compound	symmetry	functional	remark	magnetization M [μB/atom]	expt.
LaNi2B2C	I4/mmm	PBEsol	-	0.0	-
empressite (AgTe)	-	r2SCAN+rVV10	-	0.0	-
PbAu2C4N4	#139	r2SCAN+rVV10	-	0.0	-
BaIn2Br4	Pmmn	r2SCAN+rVV10	-	0.0	-
GeAs4Te7	P-3m1	optB86b-vdW	-	0.0	-
Hg5O	#166	r2SCAN+rVV10	-	0.0	-
PdY2Si3	#191	r2SCAN	-	0.0	-
HfRbCsF6	#216	r2SCAN	-	0.0	-
Ti3Li5Ge2B5O20	#1	r2SCAN	-	0.0	-
BiTl3Se3	#160	r2SCAN	-	0.0	-
V3LaO9	#11	r2SCAN	-	0.0	-
Hg3As2O6	#149	r2SCAN	-	0.0	-
MoNbCsN4	#216	r2SCAN	-	0.0	-
KCaIBr2	Cmcm	r2SCAN+rVV10	-	0.0	-
PtMgSi	#216	r2SCAN	-	0.0	-
Nb4AgLi3O12	#146	r2SCAN+rVV10	-	0.0	-
PdP2	Cmmm	r2SCAN	-	0.0	-
Ga9Rh2	#7	r2SCAN	-	0.0	-
SnAgCa	#62	r2SCAN	-	0.0	-
Ag2BiInTe4	I-42m	r2SCAN+rVV10	-	0.0	-
VTa3N6	#35	r2SCAN	-	0.0	-
Al6Pt3Li2	#71	r2SCAN	-	0.0	-
Ga2RuPa	#63	PBE	-	0.0	-
platinum disulfide	#186	r2SCAN+rVV10	-	0.0	-
VTa2N3	#189	r2SCAN	-	0.0	-
samarium nitride	#225	r2SCAN	4f moments left out	0.0	net moment 0.0175 μB/atom (roughly, with spin and orbital parts nearly cancelling)
KInBr2	R-3m	r2SCAN+rVV10	-	0.0	-
Pb5TaHfTe	#129	PBEsol	-	0.0	-
Hg5Y3	#189	r2SCAN+rVV10	-	0.0	-
Li2SeCl6	P-31m	r2SCAN	-	0.0	-
Ga2PtRa4	#164	r2SCAN	-	0.0	-
HgAsO3	#162	vdW-DF3-opt2	-	0.0	-